compound & space group & experimental value & functional & remark & volume per atom [Å^3/atom] \\
\hline
MnPS3 & C2/m & - & RPBE & it relaxed far from the starting structure & 27.1 \\
211 MAX phase AlTa2C & - & - & GGA-PBE & - & 14.5 \\
C-type Lu2O3 & - & volume 14.04 Å³/atom (diffraction) & vdW-DF3-opt2 & - & 14.0 \\
HgTe & F-43m & volume 33.50 Å³/atom (diffraction) & MS2 & - & 34.3 \\